tetragonal Zr2PdGe2 (P4/mbm, No. 127) was studied in PBEsol, where its elastic constant C44 equals 109.2 GPa, its Poisson's ratio (Hill average) equals 0.277, its longitudinal speed of sound in a polycrystal equals 5.585 km/s, its transverse speed of sound in a polycrystal equals 3.103 km/s and its elastic Debye temperature equals 396.7 K. β-Mn2V2O7 was studied in HSE12, where its computed band gap equals 2.17 eV. Experiment gives Mn2V2O7 (C2/m) a band gap of 1.75 eV (beta, monoclinic thortveitite-like, powder, UV-vis diffuse reflectance). trigonal Pt3Bi4Te2 (P31m, No. 157) was studied in PET-OMat-S (machine-learned potential), where its bulk modulus equals 27 GPa. trigonal Ti6Ta2Mo(0001) surface (P-3, No. 147) (11.2 Å thick film) was studied in HISS, where its computed band gap equals 0.00 eV. Within TASK, tetragonal Ba2Sc2Sb2P (I4/mmm, No. 139) is found to have a density of states within about 0.2 eV of the Fermi level of 0.563 states/eV per atom. Within r2SCAN, Hg4Mg6S2TeSe7 (Pm) is found to have an energy of mixing from Hg2Mg3SSe4 and Hg2Mg3STe4 in the R3m structure of -15.68 meV/atom. Within PBEsol, monoclinic NaAuI3(100) surface (C2/m, No. 12) (11.0 Å thick film) is found to have a surface energy of 0.07 J/m². triclinic Y3CuO6(110) surface (P-1, No. 2) (8.6 Å thick film) was studied in HISS, where its electron affinity equals 4.08 eV. The (001) surface of ScAgSe2 (P212121) (6.5 Å film) was studied in vdW-DF-cx, where its electron affinity equals 4.22 eV. Within SevenNet-l3i5 (machine-learned potential), rhombohedral Sc4IrNi2(0001) surface (R-3m, No. 166) (21.5 Å thick film) is found to have a surface energy of 0.56 J/m². Within r²SCAN+rVV10, α-Cu3V2O8 (P-1) is found to have a largest spin moment on one atom of 0.689 μB. Within vdW-DF2, the (100) surface of ZrRu2Si2 (I4/mmm) (8.1 Å film) (remark: doubtful: it includes the strain energy of another functional's geometry) is found to have a surface energy of 1.83 J/m². Sb2STe2 (P2/m) was studied in rVV10 (remark: doubtful: the gap is so narrow that the bands may be crossed or inverted), where its computed smallest direct gap equals 0.266 eV. monoclinic Cs2TlSb(010) surface (P21/m, No. 11) (7.1 Å thick film) was studied in LDA, where its electron affinity equals 2.21 eV. Within r2SCAN, Mg3ZnAl (C2/m) is found to have a volume of 19.9 Å³ per atom. Neutral platinum on the gold site in tetragonal Ca2PtAuN (P4/mmm, No. 123) (30 atoms per supercell) was studied in rev-vdW-DF2, where its density of states within about 0.4 eV of the Fermi level equals 0.420 states/eV per atom. An indium-for-aluminum substitution (4-fold site) in orthorhombic Ca2Al2O5 (Fmmm, No. 69) (substitution level 1/8) was studied in PET-OMat-S (machine-learned potential), where its substitution energy equals 4.41 eV. trigonal BaMgZn2Ga2(11-20) surface (P-3m1, No. 164) (6.6 Å thick film) was studied in HSE12s (remark: doubtful: it includes the strain energy of another functional's geometry), where its surface energy equals 0.71 J/m². Within r2SCAN, tetragonal Ca3Mg4(101) surface (I4/mmm, No. 139) (3.7 Å thick film) is found to have a mean distance to the nearest neighbour of 3.250 Å, a distance between the film's outermost nuclei of 2.469 Å and a shortest distance between two atoms of 3.145 Å. hexagonal CaNi2 (P63/mmc, No. 194) was studied in PBEsol, where its lattice constant a equals 4.988 Å and its lattice constant c equals 8.234 Å. The neutral chlorine vacancy (next to 1 Mn) in tetragonal NaTl2MnCl6 (I4/m, No. 87) (30-atom cell, chemical potentials of the pure elements) was studied in LDA (remark: doubtful: it includes the strain energy of another functional's geometry), where its formation energy equals 1.87 eV. Within r2SCAN, the neutral fluorine vacancy (site 1 of 5) in monoclinic NaHf2VF11 (C2/m, No. 12) (30 atoms per supercell) is found to have a net spin moment of the cell of 7 μB and a largest spin moment on one atom of 2.421 μB. Within PBEsol, As substituting for S (next to 2 Hf and 1 Sn) in HfSnS4 (C2/m) (1 in 24) (remark: doubtful: the moment doesn't fit the electron count, so bands are partly filled on this k-mesh) is found to have a net spin moment of the cell of 1.36 μB and a largest spin moment on one atom of 0.741 μB. Within r2SCAN, the neutral scandium vacancy (14-fold site) in tetragonal Sc3PdAg2 (P4/mmm, No. 123) (24-atom cell, chemical potentials of the pure elements) is found to have a formation energy of 1.99 eV. A selenium-for-carbon substitution in trigonal CV2 (P-3m1, No. 164) (substitution level 1/9) was studied in r2SCAN, where its substitution energy equals 3.76 eV. A neutral Ta-on-Zr antisite in Hf3Zr3TaN8 (R-3m) (30-atom cell) was studied in r2SCAN, where its mean outward shift of the defect site's first shell of neighbours equals -0.047 Å and its largest shift of a host atom equals 0.061 Å. Within HSE06, a (110)-oriented slab of BaCaZn (approximately 11 Å thick, with Sr on the outermost Ba sites) is found to have a work function of 2.81 eV. Within r2SCAN, tetragonal CaAg2GaS4(100) surface (I-42m, No. 121) (13.6 Å thick film) is found to have a work function of 6.41 eV. tetragonal ScRh2Si (I4/mmm, No. 139) was studied in HSE06, where its density of states within about 0.4 eV of the Fermi level equals 0.218 states/eV per atom. Within r²SCAN+D3(BJ), orthorhombic InGaTe3 (Cmc21, No. 36) is found to have a density of 5.852 g/cm³, a mean distance to the nearest neighbour of 2.676 Å, a lattice constant a of 4.235 Å, a lattice constant b of 21.84 Å, a lattice constant c of 6.962 Å and a mean distance from Te to its nearest neighbour of 2.633 Å. tetragonal Na4InBr5 (I4/m, No. 87) was studied in SevenNet-l3i5 (machine-learned potential), where its shear modulus (Hill average) equals 8.13 GPa, its Young's modulus (Hill average) equals 21.07 GPa, its elastic constant C11 equals 31.83 GPa, its elastic constant C12 equals 13.01 GPa, its elastic constant C13 equals 9.16 GPa and its elastic constant C33 equals 28.94 GPa. Within r²SCAN+D3(BJ), neutral helium at an interstitial site in tetragonal ordered ScHf0.5Zr2Ti0.5 (P4/mmm, No. 123) (32 atoms per supercell) is found to have a density of states within about 0.4 eV of the Fermi level of 1.302 states/eV per atom.